DFT results

Bi3SbSe6, sheet
functional: HSE
remark: doubtful
conduction band minimum below the vacuum level: 4.9 eV

K2HgO2 [I4/mmm], -0.5% uniaxial strain along [110]
functional: HSE06@PBE
computed smallest direct gap: 3.790 eV

L12 TiPd3
functional: RPBE
computed VBM–CBM gap: 0.0 eV

CoNi2TeO6 [R3]
functional: GGA-PBE
cell length a: 5.159 Å
c-axis length: 13.96 Å
mass per unit volume: 6.191 g/cm^3
mean NN distance: 2.007 Å

FeB-type YNi [Pnma], pressure: 10 GPa
functional: PET-OMAD-S (machine-learned potential)
V/N: 17 Å³/atom
experiment: YNi (Pnma) at ambient pressure: volume = 20.34 Å³/atom (diffraction)

Si2CO6 [C222]
functional: GGA-PBE
remark: doubtful
hole conductivity effective mass (directional harmonic mean): 2.507 m_e

Nb4AsP3 [C2], under uniaxial strain of -1.2% in the [010] direction
functional: GGA-PBE
remark: doubtful
electronic density of states near the Fermi level (within about 0.2 eV): 0.120 states/eV per atom

Ti5Al2C3 MAX phase, ε_biax = +1% in the (0001) plane
functional: MACE-MPA-0 (machine-learned potential)
E_strain: 2.966 meV/atom
half-trace of the in-plane stress tensor (compression negative): 3.551 GPa

Th5Sb3 [P63/mcm], at 2 GPa
functional: r²SCAN+D3(BJ)-ATM
V/N: 30 Å³/atom

BaSr2Hf3O9 [Cmmm]
functional: WC
computed smallest direct gap: 3.825 eV

palladium thiophosphate (Pd3P2S8) [P-3m1], ε_biax = -0.5% in the (0001) plane
functional: PET-OMat-S+D3(BJ) (machine-learned potential)
E_strain: 0.100 meV/atom
half-trace of the in-plane stress tensor (compression negative): -0.151 GPa

ScGaO3 [Cm]
functional: mBJ
computed smallest direct gap: 4.673 eV

Na3LiGe4 [Pnma]
functional: PET-OMat-S+D3(BJ) (machine-learned potential)
bulk modulus K: 25 GPa

diamond (carbon)
functional: optB88-vdW
V/N: 6 Å³/atom
experiment: volume = 5.67 Å³/atom (313 K, diffraction)

HfTaC2 [P4/mmm], lattice fixed to that of TiTaC2
functional: WC
electronic density of states near the Fermi level (within about 0.2 eV): 0.251 states/eV per atom
mean Fermi speed: 8.158 10⁵ m/s

TiSi [Cmmm], -0.5% biaxial strain in the (010) plane
functional: MACE-MPA-0 (machine-learned potential)
lowest ω_opt(Γ) (< 0 if imaginary): 143.1 cm⁻¹

Pt3Te2, two-dimensional crystal, biaxial strain ε_∥ = -1%
functional: PET-OMat-S (machine-learned potential)
E_strain: 3.062 meV/atom
average in-plane stress (tensile positive): -1.948 N/m

Ta3NbC2N2 [P3m1]
functional: PET-OMat-S (machine-learned potential)
remark: without LO-TO splitting
highest phonon wavenumber at q = 0 (without LO–TO splitting): 644 cm⁻¹

Ti3SiO8 [P2/m]
functional: GFN1-xTB (tight binding)
V/N: 9 Å³/atom

W3Ge2Si4 [Cm], ε_biax = +2.25% in the (100) plane
functional: DFT-LDA
V/N: 14 Å³/atom

Ru2Ga3 [P63/mmc]
functional: GGA-PBE
computed VBM–CBM gap: 0.0 eV

RuPb2TaO6 [Fm-3m]
functional: GGA-PBE
electronic density of states near the Fermi level (within about 0.2 eV): 0.332 states/eV per atom
spin polarisation near the Fermi level: -81.53 %
maximum local spin moment: 0.759 μ_B

ScMn2AlC [P4/mmm], spins alternating (001) planes
functional: GGA-PBEsol
magnetization M: 0.0 Bohr magnetons per atom

PbZn5SeTe5 [P3m1], on the lattice of CdZn5SeTe5
functional: GGA-PBEsol
computed VBM–CBM gap: 0.3 eV

Ba2Hf2N3F3 [P-4m2]
functional: LAK
computed smallest direct gap: 2.775 eV

ZrTiN2 [R-3m], pressure: 10 GPa
functional: WC
electronic density of states near the Fermi level (within about 0.2 eV): 0.381 states/eV per atom

B3 zinc(II) oxide
functional: GGA-PBEsol
bulk modulus K: 145 GPa
experiment: ZnO (P63mc): bulk modulus = 141.4 GPa

NiAsO3 [R3c]
functional: SevenNet-l3i5 (machine-learned potential)
remark: not the ground state
Voigt–Reuss–Hill shear modulus: 41.23 GPa
Young's modulus (Voigt–Reuss–Hill average): 113.7 GPa
C11: 239.6 GPa
C12: 132.8 GPa
C13: 111.5 GPa
C33: 220.1 GPa

Mo4S3Se5 [P3m1]
functional: rev-vdW-DF2
enthalpy of formation: -0.8 eV per atom

AgMgBO3 [C2/c], lattice fixed to that of NaMgBO3
functional: GGA-PBEsol
average electron effective mass: 0.35 m_e

Pd3Pt3GeSi2 [P-6]
functional: MACE-MPA-0 (machine-learned potential)
C44: 58.36 GPa

Ag4GeCS6 [Cm]
functional: RPBE
computed VBM–CBM gap: 0.7 eV